First-principles data

L10 PtPd by PET-OMat-S (machine-learned potential) -> lowest ω_opt(Γ) (< 0 if imaginary) 137.9 cm⁻¹
TaLaO4 (space group No. 65) by PBEsol -> lowest ω_opt(Γ) (< 0 if imaginary) -150.2 cm⁻¹, mean electronic dielectric constant ε∞ 5.060, long-wavelength index of refraction (isotropic average) 2.249 [observed: TaLaO4 (monoclinic P21/c): electronic permittivity 4.63 (ceramic, 300 K, infrared reflectivity fit)]
theta-TaN by PBE -> lowest ω_opt(Γ) (< 0 if imaginary) 511.7 cm⁻¹
BiRbO2 (space group No. 166) by PBE+D3(BJ) -> lowest ω_opt(Γ) (< 0 if imaginary) 38.02 cm⁻¹
CuPt-ordered GaP0.5As0.5 by GFN1-xTB (tight binding) -> lowest ω_opt(Γ) (< 0 if imaginary) 58.91 cm⁻¹
cubic SnSrO3 (space group No. 221) by PBE -> lowest ω_opt(Γ) (< 0 if imaginary) 54.75 cm⁻¹, mean electronic dielectric constant ε∞ 4.423, long-wavelength index of refraction (isotropic average) 2.103, birefringence n∥ − n⊥ relative to the optic axis 0.000
WMoO6 (space group P4cc) by LDA -> lowest ω_opt(Γ) (< 0 if imaginary) -103.8 cm⁻¹
SrZrO3 (space group I4/mcm), on the lattice of SrTiO3 by PBE -> lowest ω_opt(Γ) (< 0 if imaginary) -134.4 cm⁻¹
antifluorite Mg2Sn (space group Fm-3m) by optB86b-vdW -> lowest ω_opt(Γ) (< 0 if imaginary) 188.6 cm⁻¹
AlYO3 (space group No. 167), +3% biaxial strain in the (0001) plane by PBE -> lowest ω_opt(Γ) (< 0 if imaginary) 61.83 cm⁻¹, mean electronic dielectric constant ε∞ 4.275, long-wavelength index of refraction (isotropic average) 2.068 [observed: unstrained AlYO3 (Pnma): refractive index 1.97 (mean index); unstrained AlYO3 (orthorhombic distorted perovskite (Pbnm), Pnma): electronic permittivity 3.625 (single crystal, along b, 300 K, spectroscopic ellipsometry)]
ordered Ta0.25Nb0.75N (space group No. 156) by PET-OMAD-S (machine-learned potential) -> lowest ω_opt(Γ) (< 0 if imaginary) 59.05 cm⁻¹
PbZrBa2O6 (space group No. 225) by MACE-MPA-0+D3(BJ) (machine-learned potential) -> lowest ω_opt(Γ) (< 0 if imaginary) -112.8 cm⁻¹
PtS2 (space group P-3m1), +2% biaxial strain in the (0001) plane by GFN1-xTB (tight binding) -> lowest ω_opt(Γ) (< 0 if imaginary) -197.9 cm⁻¹
CaB6 (space group No. 221), on the lattice of LaB6 by PBEsol+SOC (remark: doubtful: differences from other cells or methods may come from unequal k-meshes, smearings or other settings) -> lowest ω_opt(Γ) (< 0 if imaginary) 119.4 cm⁻¹
Fe2CrHf (space group No. 123), -2.4% uniaxial strain along [001] by PBEsol -> lowest ω_opt(Γ) (< 0 if imaginary) 108.3 cm⁻¹
ordered BaAgP0.5Sb0.5 (space group No. 187) by SevenNet-0 (machine-learned potential) -> lowest ω_opt(Γ) (< 0 if imaginary) 48.85 cm⁻¹